Simulation summary

Gd3O4 (space group P-3m1, #164) / r2SCAN / formation energy: -3.50 eV per atom
HfW2B3 (space group Cmcm) / r2SCAN / shear modulus: 212 GPa / Young's modulus: 516 GPa
CsNbWO5F2 (space group Pmn2_1, #31) / HSE06 / calculated least direct gap: 3.32 eV
In2SeS2 (space group R-3m) / HSE06 with spin-orbit coupling / calculated band gap: 1.04 eV
Sc5InN5 (space group P4/mmm, #123) / PBEsol / magnetic moment: 0.00 μB per atom
Cd2HfO4 (space group P4_122, #91) / r2SCAN / magnetic moment: 0.00 μB per atom
Ti7W6O30 (space group P3, #143) / r2SCAN (remark: the magnetic order is undecided) / largest atomic moment: 0.40 μB / magnetisation: 0.04 T / size of the spin polarisation at Fermi level: 31 % / lead of parallel spins over the best other order: 0.0 meV per magnetic atom
Ti3Au4C2 (space group R-3m) / r2SCAN / density: 12.21 g/cm³ / cohesive energy: 5.37 eV/atom / states at Fermi level: 0.323 per eV per atom
Mg4ZnO5 (space group I4/m), Br on O's site / a hydrogen-like model (on r2SCAN's band mass) (remark: a hydrogen-like estimate) / Br's donor level below the conduction-band bottom, by HSE06: 0.04 eV / defect's deepest level by HSE06, from the nearer band edge: 0.04 eV
ThTiO4 (space group I4_1/a, #88) / G0W0 with the Bethe-Salpeter equation (from r2SCAN) / energy of the lowest direct exciton by G0W0 and the Bethe-Salpeter equation: 5.10 eV / calculated binding energy of the exciton that the optical gap counts: 0.97 eV
Nb2WO8 (space group P2_1/m, #11) / r2SCAN+rVV10 / volume: 13.9 Å³ per atom
Ba3Cu2In2O5Se2(101) surface (space group I4/mmm, #139) / r2SCAN (remark: may be polar) / surface energy: 0.78 J/m²
ordered CsNdSe1.5S0.5 (space group R-3m, #166) / r2SCAN+rVV10 / formation energy: -2.05 eV per atom
LuCuO2 (space group P6_3/mmc, #194) / DD-RSH-CAM with spin-orbit coupling / calculated band gap: 4.81 eV
SrAg2Si2 (space group I4/mmm, #139) / r2SCAN+rVV10 / volume: 19.9 Å³ per atom; vs experiment: volume 20.11 Å³/atom (diffraction)
ordered In0.5Ga1.5O3 (space group P-1, #2) / r2SCAN / density: 6.13 g/cm³ / energy above competing phases: 12 meV/atom / cohesive energy: 4.81 eV/atom
BaSrTeO5 (space group Pnma) / r2SCAN / shear modulus: 51 GPa / Young's modulus: 129 GPa
Zr3GeO8 (space group I-42m) / PBEsol / volume: 10.9 Å³ per atom; vs experiment: volume 10.91 Å³/atom (diffraction)
ThMg2Si2 (space group P-3m1, #164) / r2SCAN / magnetic moment: 0.00 μB per atom
Pd5Cu2Si (space group Pbam, #55) / r2SCAN / density: 10.42 g/cm³ / energy above competing phases: 6 meV/atom / cohesive energy: 4.48 eV/atom / states at Fermi level: 0.40 per eV per atom
CdSnSbP (space group Cc, #9), Ag(Cd) / the study of a defect (r2SCAN+rVV10, against HSE06's band edges) / defect's formation energy in mid-gap, under the growth that favours it: 0.67 eV
GdZr2N3 (space group P-3m1) / r2SCAN / magnetic moment: 0.00 μB per atom
Mg(OH)F(0001) surface (space group P-3m1, #164), against: CdTe / band alignment (HSE06, as a correction to r2SCAN+rVV10) / barrier for electrons from CdTe by HSE06 at the most stable face: 1.64 eV / barrier for holes from CdTe by HSE06 at the most stable face: 3.93 eV / limiting barrier from CdTe by HSE06: 1.64 eV
TeS2 (space group P-3m1) / HSE06 / calculated least direct gap: 0.69 eV / calculated band gap with spin-orbit coupling: 0.49 eV
half-Heusler TiCoSb(110) surface (space group F-43m, #216) / r2SCAN (remark: on (110), next to Co and Ti) / barrier to splitting adsorbed H2 in r2SCAN: 0.00 eV
Hf5TlPbB8(0001) surface (space group P3m1, #156) / r2SCAN / surface energy: 0.33 J/m²
orthorhombic TmAlO3(100) surface / r2SCAN / surface energy: 1.78 J/m²
RbCuHfSeS2 (space group Cmcm) / r2SCAN / electronic permittivity by r2SCAN: 6.64
Ni3InGa3 (space group P-3m1, #164) / r2SCAN / density: 8.17 g/cm³ / energy above competing phases: 87 meV/atom / cohesive energy: 3.84 eV/atom / states at Fermi level: 0.31 per eV per atom
Cs2PbW3O12 (space group R32, #155) / r2SCAN / magnetic moment: 0.00 μB per atom
PbCdAl2Hf9N6 (space group P3m1, #156) / PBEsol / formation energy: -1.29 eV per atom
Zr4Si4As2SeS (space group P4/nmm) / r2SCAN / volume: 18.0 Å³ per atom